DFT results

[M06-SX] SnSe [P21/m]: calculated band-gap energy = 1.20 eV [expt.: SnSe (orthorhombic layered, Pnma): band gap = 0.98 eV (80 K, optical absorption)]
[r2SCAN meta-GGA] Ga₂AsTe [P6₃/mmc, no. 194]: formation energy = -0.13 eV per atom
[PET-OMAD-S+D3(BJ) (machine-learned potential)] Ga₂IBr [C2/m, no. 12]: volume per atom = 31.7 Å³/atom
[DFT (PBEsol)] beta-TeO₃: compression modulus = 99 GPa
[M06-SX] Al₂Te₃ [I4₁md, no. 109]: calculated band-gap energy = 2.43 eV [expt.: Al2Te3 (phase not stated): band gap = 2.5 eV]
[r²SCAN+rVV10] C22H10Cl4N2 [P-1], at 3 GPa: effective mass of electrons = 1.23 mₑ
[SG4] NbPt3 [P21/m], at 10 GPa: density of electronic states g(E) within roughly 0.4 eV on either side of the Fermi level = 0.504 states/eV per atom
[HSE06 hybrid DFT] ScGeBiTe₄, two-dimensional (2D) nanosheet, both in-plane lattice constants changed by +1%: calculated lowest direct bandgap = 1.238 eV, hole conductivity effective mass (directional harmonic mean) = 0.463 mₑ, strain energy = 1.436 meV per atom, average in-plane stress (tensile positive) = 1.092 N/m
[rVV10] C₆H₆BIO₂ [P1̄, no. 2], 0.5 GPa (remark: doubtful): hole conductivity effective mass (directional harmonic mean) = 3.033 mₑ
[HSE06 hybrid DFT] MoNiF₆ [R3̄, no. 148], uniaxial [0001] strain of +2.4%, laterally clamped: average nearest-neighbor distance = 1.962 angstrom, shortest Mo–neighbor distance in the first coordination shell = 1.954 angstrom, longest Mo–neighbour distance in the first coordination sphere = 1.954 angstrom
[r2SCAN meta-GGA] RhMoTi₂ [Fm3̄m, no. 225]: cell length a = 6.219 angstrom, ρ_calc = 8.134 g/cm³, average nearest-neighbor distance = 2.693 angstrom
[MACE-MPA-0 (machine-learned potential)] In₂Mg [I4/mmm, no. 139]: volume per atom = 24.7 Å³/atom